Calculated properties

NbW3Se7Te (space group P3m1), neutral W vacancy (VW) (site 2 of 3), 48-atom supercell by r2SCAN meta-GGA -> density of electronic states g(E) within roughly 0.4 eV on either side of the Fermi level 0.308 states/eV per atom
zircon-type ZrSiO4 by optB88-vdW -> computed maximum bandgap in the neighbourhood of the Fermi energy 4.526 eV, computed electronic gap between occupied and empty levels 4.526 eV; vs measured: band gap 7.1 eV (estimate from synchrotron-excited luminescence spectra)
Ti2TlC MAX phase by rSCAN -> density of electronic states g(E) within roughly 0.4 eV on either side of the Fermi level 0.356 states/eV per atom
Ba2PdZn3Ga4 (space group P-4m2), neutral Zn vacancy (4-fold site), 30-atom cell by r2SCAN meta-GGA -> mean outward displacement of first-shell atoms from the defect site -0.071 Å, largest host-atom relaxation distance 0.222 Å
CoAgCu6 (space group P4/mmm), neutral Co vacancy, 32-atom cell by GGA-PBEsol -> density of electronic states g(E) within roughly 0.4 eV on either side of the Fermi level 0.648 states/eV per atom, spin polarization near EF -46.56 %, total spin magnetic moment of the cell 2.848 μ_B, largest on-site spin moment 1.288 μ_B
Ti5VPb2O (space group Cm) by SCAN -> computed bandgap energy 0.00 eV
Ca2AuO2Br (11-20) (space group R-3m), t_film = 7.5 Å by WC -> valence band maximum below the vacuum level 4.07 eV
PoGa2Se4 (space group I4/m) by GGA-PBEsol -> formation energy -0.44 eV atom⁻¹
PbTiO3 (space group C2/c), P-for-O substitution (PO) (site 2 of 3), 1 out of 24 by GGA-PBEsol -> total spin magnetic moment of the cell 1 μ_B, largest on-site spin moment 0.396 μ_B
ZnGa2Po2Te2 (space group C2) by PET-MAD-S 1.6 (machine-learned potential) -> volume per atom 31.7 Å3/atom
ordered RhAsTe0.25Se0.75 (space group R3) by GGA-PBEsol (remark: doubtful) -> mean high-frequency relative permittivity 22.48, long-wavelength refractive index n∞ averaged over polarisation directions 4.742
MoPt7 (space group I4/mmm), neutral Pt on the Mo site (PtMo), 40-atom supercell by GGA-PBEsol -> density of electronic states g(E) within roughly 0.4 eV on either side of the Fermi level 1.095 states/eV per atom
RuRh2Al3 (space group P4/mmm), Pb-for-Al substitution (PbAl) (8-fold site), 1 out of 12 by r2SCAN+rVV10+SOC -> substitution energy 3.58 eV
MnFeGe (space group Pmmn), (010) surface, 5.7 Å film by GGA-PBEsol -> total magnetic moment per atom 1.74 μB per atom
Ra2NaAg3Si2S8 (space group P2) by HSE06 hybrid DFT -> lowest photon energy hν with α ≥ 10 μm⁻¹ 3.982 eV, reflectance R at λ = 589 nm 17.71 %, n(589 nm) 2.453, k at 589 nm 0.000, n(193 nm) 2.729, k at 193 nm 1.479
Z-phase NbCrN (101), t_film = 8.3 Å by r2SCAN meta-GGA -> computed bandgap energy 0.00 eV
Ni3Ge (space group P63/mmc), neutral Ge-on-Ni antisite, 24-atom cell by GGA-PBEsol -> density of electronic states g(E) within roughly 0.4 eV on either side of the Fermi level 0.659 states/eV per atom
Mg5Pt2 (space group C2/c), (001) surface, 7.5 Å film by GGA-PBEsol -> vacuum work function 3.99 eV
PtSnV2Se8 (space group C2/m), atomically thin sheet, 2 monolayers by rVV10 (remark: doubtful: the cells may differ in a second way, such as a distortion that only some of them made, so their differences needn't come from the stated change) -> total magnetic moment per atom 0.16 μB per atom
ordered Sc0.4In0.6N (space group R3m) by HSE06 hybrid DFT -> formation energy -0.65 eV atom⁻¹
MgZn3SSe3 (space group Cm), (010) surface, 10.0 Å film by HSE06 hybrid DFT -> computed bandgap energy 3.26 eV
Rb2TeBr4I2 (101) (space group I4/m), t_film = 6.4 Å by r2SCAN+rVV10 -> valence band maximum below the vacuum level 6.23 eV
InAl2AsSb2 (010) (space group Imm2), t_film = 6.5 Å by HSE06+BSE -> binding energy of the first direct exciton 0.531 eV
RuCoNi (space group I4mm) by MACE-MPA-0 (machine-learned potential) -> bulk modulus 227 GPa
La6RhSb2 (space group P31m) by r2SCAN meta-GGA -> density of electronic states g(E) within roughly 0.4 eV on either side of the Fermi level 1.106 states/eV per atom
Sc6ON4 (space group C2/m) by GGA-PBEsol -> bulk modulus 173 GPa
GaSiO3 (space group P-31m) by MACE-MPA-0+D3(BJ) (machine-learned potential) -> second-order elastic constant C44 32.37 GPa, Poisson's ratio (Hill) 0.305, aggregate compressional wave velocity VP 7.457 km/s, vt (polycrystal) 3.951 km/s, Debye temperature from elastic constants 581.0 K
YbCu2Si2, (100)-cut slab, ~8 Å thick by SOGGA -> density of electronic states g(E) within roughly 0.2 eV on either side of the Fermi level 0.360 states/eV per atom
NiAs-type NiS (10-10), t_film = 5.9 Å by GGA-PBEsol -> density of electronic states g(E) within roughly 0.2 eV on either side of the Fermi level 0.623 states/eV per atom
SnGe4CSi2 (space group P1) by SevenNet-0 (machine-learned potential) -> formation energy 0.21 eV atom⁻¹
ThPbBr6 (space group P-31c) by r2SCAN meta-GGA -> harmonic average of the effective mass of holes over crystal directions 0.674 m0, max. Γ phonon freq. (computed cell) 206.5 cm-1
In6Sn (space group R-3), Pb-for-Sn substitution (PbSn), 1 out of 5 by GGA-PBEsol (remark: doubtful) -> density of electronic states g(E) within roughly 0.4 eV on either side of the Fermi level 0.520 states/eV per atom